r2SCAN+D4 predicts that GeAsTe (space group R3m) has a mean atomic volume of 26 Å³ per atom.

PBE predicts that MgMoO4 (space group F-43m) has a mean atomic volume of 27 Å³ per atom. Experiment gives MgMoO4 (C2/m) a volume of 13.23 Å³/atom (293 K, diffraction).